Hf2TiSnS8 (No. 10), atomically thin sheet, 1 layer by revPBE → ionisation energy 6.24 eV
AlCl3 (C2/m), sheet, 1 layer by vdW-DF-cx → ionisation energy 7.83 eV
InP, (110) film, about 8 Å thick by PBE+D3 → ionisation energy 5.31 eV
InTe (No. 194), atomically thin sheet, 2 layers by PBEsol+D3 → ionisation energy 4.87 eV
Bi2Te3 (No. 166), atomically thin sheet, 1 layer by DFT-LDA → ionisation energy 5.57 eV [experiment: Bi2Te3 (R-3m): ionisation energy 5.3 eV (photoemission threshold)]
In2PSb(11-20) (No. 160), 4.4 Å film by DFT (PBE) → ionisation energy 5.09 eV
Mg2CdO3(010) (No. 71), 4.5 Å film by DFT (PBE) → ionisation energy 5.07 eV
monoclinic InNbO4(001), 10.3 Å film by DFT (PBEsol) → ionisation energy 6.78 eV
rhombohedral Sb(11-20) (No. 166), 6.6 Å film by DFT (r2SCAN) → ionisation energy 4.84 eV
beta-GaSe (No. 194), atomically thin sheet, 2 layers by HSE06@PBE → ionisation energy 5.88 eV [experiment: GaSe (P-6m2): ionisation energy 5.4 eV (ultraviolet photoemission in ultrahigh vacuum)]
Ba2OS(11-20) (No. 166), 4.1 Å film by PBE+D3(BJ) → ionisation energy 3.19 eV
In3Al2P3As2 (R3m), (11-20) surface, 6.2 Å film by DFT (PBE) → ionisation energy 5.29 eV